According to PBE, a 2D sheet of Mo2 S1 Se3 has a lattice constant a of 3.283 Å, a lattice constant b of 5.683 Å, a mean distance to the nearest neighbour of 2.476 Å, a height between the outermost atoms of 3.392 Å, a shortest distance from S to its first shell of neighbours of 2.411 Å and a longest distance from S to its first shell of neighbours of 2.419 Å.
At the r2SCAN level, HfTiO4 (Pc) (remark: doubtful: it includes the strain energy of another functional's geometry) shows an energy of formation of -3.63 eV per atom. Experiment gives HfTiO4 (orthorhombic alpha-PbO2 type, disordered, Pbcn) a formation enthalpy of -2034 kJ/mol (powder, 298 K, oxide-melt solution calorimetry with tabulated oxide enthalpies).
According to rev-vdW-DF2, Ga2 Ge2 Te5 (P-3m1, No. 164) ((0001)-plane biaxial strain: -2%) has a mean in-plane stress, positive in tension of -1.638 GPa.
According to GLLB-SC, Cs2RbYCl6 (Fm-3m) has a calculated band gap of 9.12 eV.
At the SCAN level, Br1 Cl1 K2 (P4/mmm, No. 123) (at a pressure of 1.5 GPa) shows a calculated smallest direct gap of 5.620 eV.
At the PET-MAD-S 1.6 (machine-learned potential) level, Ag2 Br1 F1 (R-3m, No. 166) shows an energy of formation of -0.85 eV per atom.
At the GFN1-xTB (tight binding) level, Mo1 Nb1 Se4 (Cm, No. 8) (uniaxial strain ε = -0.75% along [100]) shows a calculated band gap of 0.00 eV.
At the Tersoff (force field) level, GeSi7 (Cmm2) (at 4.5 GPa) (remark: without LO-TO splitting) shows a top optical phonon of 608 cm⁻¹.
According to LAK, Zr4CBi4 (I4/mmm) has a volume of 34.6 Å³ per atom.
According to PBEsol, anhydrite (CaSO4) (Cmcm) (+1% biaxial strain in the (100) plane) has a longest distance from Ca to its first shell of neighbours of 2.565 Å and a strain normal to the (100) plane of -0.350 %.
According to PBEsol, CsCl-type cesium bromide (Pm-3m, No. 221) has a mean electronic relative permittivity of 3.197, a long-wavelength refractive index (mean over directions) of 1.788 and a birefringence (extraordinary less ordinary index) of 0.000. Measurements on it find an electronic permittivity of 2.83 and a refractive index of 1.663 (cubic, single crystal, at 10000 nm, 298 K).
At the PBE level, Ga1 In2 N3 (P3m1, No. 156) shows a bulk modulus of 132 GPa.
According to LDA, Bi1 Ge1 In1 Te4 (I-4m2, No. 119) has a density of states within about 0.2 eV of the Fermi level of 0.415 states/eV per atom.
According to PET-OMat-S (machine-learned potential), Au1 N2 Ta1 (R-3m, No. 166) has an energy of formation of -0.50 eV per atom.
At the EAM (force field) level, body-centered cubic ruthenium metal shows an energy relative to the hcp structure of 216.3 meV/atom.
At the PBEsol level, Cu1 K1 N2 V1 (P-4m2, No. 115) (uniaxial strain ε = +2% along [110]) shows a net moment of 0.19 μB per atom.